DFT results

| Formula | Symmetry | System | Method | Remark | Magnetization M [μB/atom] | measured |
|---|---|---|---|---|---|---|
| B20 MnSi | - | (001) slab, 8.9-Å-thick slab | DFT-LDA | - | 0.70 | - |
| Mn2Sb | P4/nmm | - | GGA-PBE | not the ground state | 1.63 | net moment 0.58 μB/atom (roughly, on a bulk sample) |